DFT results

compound  space group  system  method  remark  electron affinity [eV]  measured
Ag4SiO4  P42/n  (001) surface, 9.3 Å film  HSE12s  -  5.46  -
PtSSe3Zr  Cm  2D form, 2 layers  rVV10  doubtful  5.02  -
CaMg5P4 (11-20) surface  P-3m1  4.2 Å film  HSE06  -  2.82  -
AlGa3N4 (010) surface  Cm  4.7 Å film  r2SCAN  -  3.90  -
Rb2NaRhBr6  -  (10-10) film, about 13 Å thick (on the ordered crystal's own axes), with Tl for the outermost Rb  MGGAC  -  4.32  -
Bi2Sb2Sc2Te9  -  2D form  PBEsol  -  4.28  -
perovskite CoF3Na (100) surface  -  8.4 Å film  HSEsol  not the ground state  2.43  -
BiCa2F (100) surface  P4/nmm  11.6 Å film  PBEsol  -  2.39  -
Cd5S2Se2Te (010) surface  Cm  6.4 Å film  PBEsol  -  4.06  -
Mo4S10W  Cm  2D form, 1 layer  optB88-vdW  -  4.30  -
BiSeBr  -  Sb substituting for Se in a sheet, 1 in 12  HSE06  doubtful  5.96  -
CdHg2Zn2Se5  R3m  (11-20) surface, 4.2 Å film  HISS  -  3.62  -
Se2Zr  P63mc  2D form, 2 layers  rev-vdW-DF2  doubtful  5.43  Se2Zr (P-3m1): electron affinity = 5.02 eV ((001) face, photoemission threshold minus known band gap)
Fr2Na3Br5  C2/m  (010) surface, 7.0 Å film  rMS-RPBEl  -  1.45  -
PbPo2Sn (11-20) surface  R-3m  9.2 Å film  HISS  -  3.94  -
Al3GaN2P2 (11-20) surface  P3m1  8.7 Å film  r2SCAN+rVV10  -  3.95  -
K2PdS2 (010) surface  Cmc21  22.9 Å film  LDA  -  3.19  -
HNSr (001) surface  Pnma  11.1 Å film  r2SCAN  -  0.97  -
Bi2Sb2Se3Te3  -  2D form  HSE06@PBE  -  4.70  -
BeTe3Zn2 (100) surface  Imm2  6.3 Å film  PBEsol  -  3.92  -
Fr2NbRbTe4 (100) surface  I-42m  9.2 Å film  BEEF-vdW  doubtful: the cells may differ in a second way, such as a distortion that only some of them made, so their differences needn't come from the stated change  3.69  -
CaO2Zn (001) surface  Pnma  16.0 Å film  HISS  -  3.59  -
AlGaP2 (001) surface  P2/m  19.4 Å film  r2SCAN+D3(BJ)-ATM  -  3.99  -
HfSeTe  P-3m1  2D form, 3 layers  r2SCAN+D3(BJ)  -  4.80  -
BiPtSe (001) surface  P213  6.4 Å film  HISS  -  4.33  -
AgCoCl3  Cmc21  sheet, 1 layer  rVV10  not the ground state  5.73  -
Fr2Se (110) surface  Fm-3m  11.9 Å film  PBEsol  -  1.85  -
Hf2Se5SnTe  Cm  2D form, 1 layer  r2SCAN+D3(BJ)  doubtful  5.45  -
Cd2InNaS4 (100) surface  I-42m  12.1 Å film  HSE06  -  4.23  -
As2BGa (11-20) surface  P3m1  7.3 Å film  HSE06  -  3.91  -
Si2Se  -  neutral Se-on-Si antisite (next to 2 Se and 2 Si) in a sheet, 24-atom cell  BLYP  doubtful  4.42  -
NaO8S2Tm (010) surface  P21/m  6.9 Å film  HISS  -  3.72  -